1. AgInGeSe4 (space group #82): r2SCAN+rVV10 volume 26.0 Å³ per atom
2. intermetallic Zr3Rh5 (space group #63): r2SCAN volume 16.5 Å³ per atom
3. intermetallic Dy5AuTl4 (space group #123): r2SCAN volume 25.9 Å³ per atom
4. NiCoV4O12 (nickel cobalt vanadium oxide) (space group #1): r2SCAN+U volume 11.0 Å³ per atom
5. Sc2HfN3 (scandium hafnium nitride) (space group #12): r2SCAN volume 11.4 Å³ per atom
6. Pt2InSe3 (platinum indium selenide) (space group #164): r2SCAN+rVV10 volume 21.1 Å³ per atom
7. zinc(II) sulfide (space group #180): HSE06+D3 volume 17.3 Å³ per atom [experiment: ZnS (10-layer polytype, P63mc): volume 19.76 Å³/atom (diffraction)]
8. pyrochlore cadmium pyrotantalate: HSE06 volume 12.8 Å³ per atom [experiment: volume 12.71 Å³/atom (diffraction)]
9. NiAs-type TiSb (space group P63/mmc): r2SCAN volume 22.1 Å³ per atom [experiment: volume 22.91 Å³/atom (diffraction)]
10. Ca2BiF (calcium bismuth fluoride) (space group #63): r2SCAN volume 25.2 Å³ per atom
11. MnRh4In3 (space group Im-3m): r2SCAN volume 15.9 Å³ per atom
12. intermetallic HfTaNi6 (space group #187): r2SCAN volume 12.3 Å³ per atom
13. intermetallic ScCuIn2 (space group #63): PBEsol volume 19.2 Å³ per atom
14. intermetallic Ir3Sn7 (space group #229): r2SCAN volume 20.9 Å³ per atom [experiment: volume 20.45 Å³/atom (diffraction)]
15. NaCaTa2O6 (sodium calcium tantalum oxide) (space group #155): r2SCAN volume 12.1 Å³ per atom
16. Co7Ir (space group Fm-3m): r2SCAN volume 11.5 Å³ per atom
17. Nd6C3F2 (space group #12): HSE06 volume 20.5 Å³ per atom
18. NaAlTe2 (space group I4/mcm): r2SCAN+rVV10 volume 28.7 Å³ per atom
19. KBaTa2O6 (space group P4/mmm): r2SCAN volume 13.2 Å³ per atom
20. SnVO4 (tin vanadium oxide) (space group #109): r2SCAN+U volume 11.0 Å³ per atom
21. Hf2SnSb3 (hafnium tin antimonide) (space group #11): r2SCAN+rVV10 volume 23.4 Å³ per atom
22. Y2NiB10 (yttrium nickel boride) (space group #55): r2SCAN volume 9.8 Å³ per atom
23. BiRuTe (bismuth ruthenium telluride) (space group #14): r2SCAN volume 23.6 Å³ per atom
24. double perovskite strontium aluminum tantalate (space group #225): r2SCANh volume 11.7 Å³ per atom
25. neodymium metaphosphate (space group #20): r2SCAN+rVV10 volume 13.3 Å³ per atom [experiment: volume 13.35 Å³/atom (diffraction)]
26. Er3TlN (space group Pm-3m): r2SCAN volume 21.1 Å³ per atom
27. U2PtC2 (uranium platinum carbide) (space group #139): r2SCAN volume 15.9 Å³ per atom
28. rubidium pyroselenite (space group #20): HSE06+D3 volume 18.0 Å³ per atom
29. LaCoTeO6 (space group P-31c): r2SCAN+U volume 12.9 Å³ per atom
30. BaSm2O4 (barium samarium oxide) (space group #62): r2SCAN volume 16.6 Å³ per atom
31. YbC6 (space group P63/mmc): r2SCAN volume 10.2 Å³ per atom
32. Ti2SnO6 (titanium tin oxide) (space group #136): r2SCANh volume 10.8 Å³ per atom